{"compound": "Ge1 O6 Si2", "space_group": "#21", "system": "ε_biax = -1% in the (001) plane", "method": "HSE06@PBE", "calculated minimum vertical band gap [eV]": 6.696}
{"compound": "ordered Mg0.75Zn0.25Se", "space_group": "#166", "system": "+6.75% [0001]/[1-100] shear strain", "method": "AM05", "calculated minimum vertical band gap [eV]": 1.001}
{"compound": "wurtzite ZnO", "space_group": "P63mc", "system": "-1% uniaxial strain along [11-20]", "method": "WC", "calculated minimum vertical band gap [eV]": 0.571, "experiment": "unstrained ZnO (P63mc): band gap = 3.4 eV (298 K)"}
{"compound": "In2AlPSb2", "space_group": "Cm", "method": "SCAN", "remark": "doubtful: the gap is so narrow that the bands may be crossed or inverted", "calculated minimum vertical band gap [eV]": 0.110}
{"compound": "C2 Si1 Ti1", "space_group": "#156", "system": "at 12 gigapascals", "method": "GW (G₀W₀@PBE)", "calculated minimum vertical band gap [eV]": 1.724}
{"compound": "WMoS4", "system": "sheet, -0.75% uniaxial strain in its plane, at right angles to a shortest lattice vector", "method": "HSE06@PBE", "calculated minimum vertical band gap [eV]": 2.410}
{"compound": "HfZrSe4", "space_group": "P21/m", "method": "HSE06@PBE", "calculated minimum vertical band gap [eV]": 1.544}
{"compound": "Al2 Bi1 Lu1 O6", "space_group": "#123", "system": "at 10 gigapascals", "method": "HSE06@PBE", "calculated minimum vertical band gap [eV]": 4.785}
{"compound": "Mo4 S1 Se6 Te1", "space_group": "#6", "system": "+4.5% [010] uniaxial strain", "method": "HSE06@PBE", "calculated minimum vertical band gap [eV]": 1.513}
{"compound": "InAlPAs", "space_group": "Pmm2", "method": "r2SCAN0", "calculated minimum vertical band gap [eV]": 2.515}
{"compound": "Ge2 N8 Si1 Sn3", "space_group": "#6", "system": "under biaxial strain of +2% in the (001) plane, other dimensions fixed", "method": "PBE0@PBE", "calculated minimum vertical band gap [eV]": 2.747}
{"compound": "BiAlO3", "space_group": "R-3c", "method": "PBE0", "calculated minimum vertical band gap [eV]": 4.278}
{"compound": "Sr2HfZrO6", "space_group": "Fm-3m", "method": "r2SCAN+rVV10", "calculated minimum vertical band gap [eV]": 4.114}
{"compound": "Br6 Cd1 Cs2 Pb1", "space_group": "#25", "method": "HSE06@PBE", "calculated minimum vertical band gap [eV]": 2.385}
{"compound": "cubic PbTiO3", "system": "initialized in Pm-3m symmetry", "method": "HSEsol", "calculated minimum vertical band gap [eV]": 2.660}
{"compound": "tetragonal LiBO2", "method": "GW (G₀W₀@PBE)", "calculated minimum vertical band gap [eV]": 9.984, "experiment": "LiBO2 (P21/c): optical gap = 7.56 eV (vacuum-UV transmission cutoff)"}
{"compound": "Bi1 Sb1 Se2 Te1", "system": "isolated sheet", "method": "HSE06@PBE", "calculated minimum vertical band gap [eV]": 1.644}
{"compound": "GeF2", "space_group": "P212121", "system": "+1% biaxial strain in the (100) plane, other dimensions held", "method": "GLLB-SC", "calculated minimum vertical band gap [eV]": 6.748}
{"compound": "Ba2 Bi1 O6 Ta1", "space_group": "#148", "method": "PBE0@PBE", "calculated minimum vertical band gap [eV]": 4.385, "experiment": "Ba2 Bi1 O6 Ta1 (R-3): band gap = 3.2 eV (film, 40 nm, optical absorption)"}
{"compound": "In3GaSe4", "space_group": "P3m1", "system": "-1% biaxial strain in the (0001) plane", "method": "HSE06@PBE", "calculated minimum vertical band gap [eV]": 1.156}
{"compound": "rocksalt CsCl", "method": "HSE06@PBE", "calculated minimum vertical band gap [eV]": 6.203, "experiment": "CsCl (Pm-3m): band gap = 8.4 eV (approximate, exciton absorption not clearly separated, optical absorption)"}
{"compound": "ZrPtSe2Te2", "system": "sheet", "method": "DFT (PBEsol)", "calculated minimum vertical band gap [eV]": 0.597}
{"compound": "Al1 Ga1 Hg1 Se4", "space_group": "#82", "method": "PBEsol+D3", "calculated minimum vertical band gap [eV]": 1.352}
{"compound": "Ga6 In2 S3 Se5", "space_group": "#156", "method": "PBE+D3(BJ)", "calculated minimum vertical band gap [eV]": 0.622}
{"compound": "ordered MgS0.5Se0.5", "space_group": "#115", "system": "+0.8% [001] uniaxial strain", "method": "PBE0", "calculated minimum vertical band gap [eV]": 4.502}
{"compound": "Al1 B3 N4", "space_group": "#215", "system": "+4.5% [111] uniaxial strain", "method": "HSE06@PBE", "calculated minimum vertical band gap [eV]": 4.842}
{"compound": "SrBiO2I", "space_group": "Cmcm", "system": "-1% biaxial strain in the (010) plane", "method": "PBE0@PBE", "calculated minimum vertical band gap [eV]": 5.058}
{"compound": "Al2 Bi1 La1 O6", "space_group": "#155", "method": "HSE06@PBE", "calculated minimum vertical band gap [eV]": 3.939}
{"compound": "wurtzite SiC", "system": "hexagonal wurtzite as starting point", "method": "HSE06 hybrid DFT", "calculated minimum vertical band gap [eV]": 5.034, "experiment": "SiC (cubic, F-43m): smallest direct gap = 6.0 eV (300 K)"}
{"compound": "Cd1 Pb1 Te2", "space_group": "#156", "method": "HSE06 hybrid DFT", "calculated minimum vertical band gap [eV]": 1.942}
{"compound": "ordered Si0.5Ge0.5", "space_group": "#160", "method": "PBE+rVV10L", "calculated minimum vertical band gap [eV]": 0.687}
{"compound": "HfSiC2", "space_group": "R3m", "method": "HSE06@PBE", "calculated minimum vertical band gap [eV]": 2.111}